Simulation summary

1. ordered Si<sub>0.25</sub>Ge<sub>0.75</sub> (P-4m2, tetragonal), (001)-plane biaxial strain: +1.2%: HSE06 theoretical direct band gap 1.076 eV
2. NbHfPb<sub>2</sub>O<sub>6</sub> (R3m, rhombohedral): PBEsol V/N 13.6 Å³ per atom
3. ordered Sn<sub>0.25</sub>Si<sub>0.75</sub> (Pmn2<sub>1</sub>, orthorhombic), under +5.4% shear between [010] and [100]: r2SCAN mean NN distance 2.404 Å, shortest Si nearest-neighbour distance 2.347 Å, longest center-to-vertex distance in the Si coordination polyhedron 2.606 Å
4. SnTiSe<sub>4</sub> (P-3m1, trigonal): SCAN (remark: doubtful: it includes the strain energy of another functional's geometry) heat of formation -0.76 eV/atom
5. titanium(II) bromide, freestanding sheet, uniaxial strain of +2.4% parallel to the shortest primitive vector: r²SCAN+rVV10 E<sub>vac</sub> − E<sub>CBM</sub> 4.33 eV
6. Nb<sub>5</sub>C<sub>6</sub> (P6<sub>3</sub>/mcm, hexagonal): PBEsol density of electronic states g(E) within roughly 0.4 eV on either side of the Fermi level 0.322 states/eV per atom
7. Sn<sub>2</sub>SrNaO<sub>6</sub> (Cmmm, orthorhombic): PBE (remark: doubtful: it includes the strain energy of another functional's geometry) heat of formation -1.58 eV/atom
8. La2MoO6 (P-31m): PBEsol orientationally averaged effective hole mass (harmonic average) 1.094 mₑ, isotropic shear modulus μ (Hill approximation) 41.18 GPa, isotropic Young's modulus in the Voigt–Reuss–Hill (VRH) scheme 113.8 GPa, C11 241.0 GPa, C12 165.9 GPa
9. Fe<sub>3</sub>Co (C2/m, monoclinic): PBE theoretical VBM–CBM gap 0.00 eV
10. Hf3Zr2C2N3 (R3m), +1.6% biaxial strain in the (0001) plane: PW91 V/N 12.6 Å³ per atom
11. B1 lead sulphide: PBEsol density ρ 7.731 g/cm^3, mean NN distance 2.951 Å, a 5.902 Å, mean Pb-site bond distance (CN = 6) 2.951 Å; vs experiment: density 7.6 g/cm³ (rock salt, 300 K), a = 5.936 Å (cubic, 299 K)
12. L12 Ag<sub>3</sub>Mg: PBEsol C44 51.23 GPa, Poisson's ratio (Hill) 0.346, polycrystalline longitudinal elastic wave velocity v<sub>l</sub> 4.043 km/s, speed of sound (shear waves, polycrystal) 1.961 km/s, Debye temperature Θ<sub>D</sub> from the average sound velocity 255.3 K
13. Ni<sub>2</sub>Ir<sub>3</sub>CoSi<sub>3</sub> (P3m1, trigonal): r2SCAN V/N 13.7 Å³ per atom
14. GeGa<sub>4</sub>Te<sub>7</sub> (P-3m1, trigonal), under uniaxial strain of -1% in the [1-100] direction: LDA theoretical VBM–CBM gap 0.00 eV
15. Sn<sub>2</sub>CoFe (P2<sub>1</sub>, monoclinic): PBEsol V/N 15.3 Å³ per atom
16. fluorite-type strontium dichloride (Fm-3m, cubic), (001)-plane biaxial strain: -2%: r²SCAN+D3(BJ)-ATM minimum optical phonon frequency ω<sub>min</sub> at the Γ point (imaginary modes negative) 154.4 cm^-1, direction-averaged optical dielectric constant 2.829, orientationally averaged refractive index in the long-wavelength limit 1.682, linear birefringence (e-ray index minus o-ray index) 0.006; vs experiment: unstrained SrCl2 (Fm-3m): refractive index 1.65 (at 589 nm); unstrained SrCl2 (fluorite, Fm-3m): electronic permittivity 2.72 (low temperature)
17. TiHfN (Cmmm, orthorhombic), under uniaxial strain of +2.4% in the [001] direction: PET-OMat-S (machine-learned potential) strain energy 8.345 meV atom⁻¹, uniaxial stress (tension positive) 7.812 GPa
18. ordered W<sub>0.75</sub>Mo<sub>0.25</sub>S<sub>2</sub> (P-6m2, hexagonal): r2SCAN orientationally averaged effective hole mass (harmonic average) 0.645 mₑ
19. half-Heusler ScNiBi (F-43m): PBEsol V/N 19.5 Å³ per atom
20. Al2TaNbS8 (C2), +3% biaxial strain in the (001) plane, other dimensions held: PBEsol mean NN distance 2.273 Å, shortest Nb nearest-neighbour distance 2.281 Å, longest center-to-vertex distance in the Nb coordination polyhedron 2.282 Å
21. WTaSSe<sub>3</sub> (P3m1, trigonal), (11-20)-plane biaxial strain: -2.4%: rev-vdW-DF2 theoretical VBM–CBM gap 0.00 eV
22. w-aluminium nitride: RPBE+D3 (remark: without LO-TO splitting) ω<sub>max</sub>(Γ) 723 cm^-1; vs experiment: AlN (F-43m): highest zone-centre phonon 646 cm⁻¹ (film, infrared spectroscopic ellipsometry)
23. h-boron nitride, +1% biaxial (0001) strain at constant perpendicular cell length: non-SCC DFTB+LJ (tight binding) conduction-band effective mass 0.59 mₑ
24. α-germanium(II) telluride (R3m, rhombohedral), (11-20)-plane biaxial strain: +1.6%: PBE (remark: without LO-TO splitting) ω<sub>max</sub>(Γ) 142 cm^-1; vs experiment: unstrained GeTe (rhombohedral ferroelectric, R3m): highest zone-centre phonon 127 cm⁻¹ (Raman scattering)
25. ScLa (P4/mmm, tetragonal), (001)-plane biaxial strain: -2%: optB88-vdW density of electronic states g(E) within roughly 0.2 eV on either side of the Fermi level 1.155 states/eV per atom, average electron speed at the Fermi level 3.773 10⁵ m/s, strain energy 2.936 meV atom⁻¹, average in-plane stress (tensile positive) -0.788 GPa
26. Pb<sub>3</sub>Si (P-4m2, tetragonal): r2SCAN density ρ 7.562 g/cm^3, mean NN distance 2.799 Å, a 4.589 Å, cell parameter along the c axis 6.776 Å, mean Pb-site bond distance (CN = 4) 2.894 Å
27. Ga<sub>2</sub>InNAs<sub>2</sub> (P3m1, trigonal): SevenNet-l3i5 (machine-learned potential) heat of formation 0.00 eV/atom
28. tungsten triselenide (P-42<sub>1</sub>m, tetragonal): GFN1-xTB (tight binding) (remark: doubtful: it relaxed to a cell whose proportions differ from the given one's by over 8%) V/N 32.9 Å³ per atom
29. WNaO<sub>3</sub> (Pm-3m, cubic): PBE (remark: doubtful) density of electronic states g(E) within roughly 0.2 eV on either side of the Fermi level 0.198 states/eV per atom
30. GaIn<sub>2</sub>SeS<sub>3</sub> (P3m1, trigonal), under uniaxial strain of +1.5% in the [11-20] direction: r²SCAN+D3(BJ) V/N 24.7 Å³ per atom
31. ZnGeN2 (P3m1), +2.4% uniaxial strain along [11-20]: PBE minimum optical phonon frequency ω<sub>min</sub> at the Γ point (imaginary modes negative) 118.1 cm^-1
32. AlNi<sub>3</sub>Li<sub>2</sub>O<sub>6</sub> (C2, monoclinic): PBE+U a 5.070 Å, b-axis lattice constant 8.695 Å, cell parameter along the c axis 9.701 Å, β (conventional cell) 99.60 °